Computed values

formula  space group  system  functional  result  experimental value
Li8TlPb2BiO12  P2  -  r2SCAN  bulk modulus 90 GPa  -
monoclinic Cu2SiS3  Cc  -  HSE06  calculated least direct gap 2.51 eV  band gap 2.56 eV (powder)
ScTaW2C4  P63mc, hexagonal  dilute Cu solute  PBEsol  heat of solution of Cu 3.38 eV; heat of solution of Cu at saturation 3.38 eV; change of volume by one atom of Cu 9.7 Å³; excess of the heat at saturation over that from the element 0.00 eV  -
Nb5Bi2  I4/mmm, tetragonal  -  r2SCAN  volume 22.2 Å³/atom  -